Calculated properties

* BiRu2Sc [Fm-3m, #225]: r2SCAN formation energy -0.33 eV per atom
* Nb7C3N4 [P-6m2, #187], point defect P_N (site 2 of 2), doped with 25% phosphorus: r²SCAN-L electronic density of states near the Fermi level (within about 0.4 eV) 0.508 states/eV per atom
* Cu3Pt3Ti2 [R32, #155]: r2SCAN volume per atom 14.3 Å^3/atom
* AlIn2MgSr [I-4m2, #119]: HSE06 electronic density of states near the Fermi level (within about 0.4 eV) 0.219 states/eV per atom
* scandium triiodide (ScI3), point defect Ti_Sc in a sheet, site fraction 1/8: AM05 (remark: doubtful: it includes the strain energy of another functional's geometry) substitutional energy 2.21 eV
* cubic palladium diselenide: TPSS calculated energy gap 0.00 eV; vs measured: PdSe2 (layered pentagonal, Pbca): band gap 0.5 eV (optical transmission and reflection)
* Ni3Co3FeHf2 [P1, #1]: r2SCAN average nearest-neighbor distance around Ni (CN = 8) 2.512 Å
* Au4Ta [I4/mmm, #139], (110) facet, 6.2 Å thick: PBEsol calculated energy gap 0.00 eV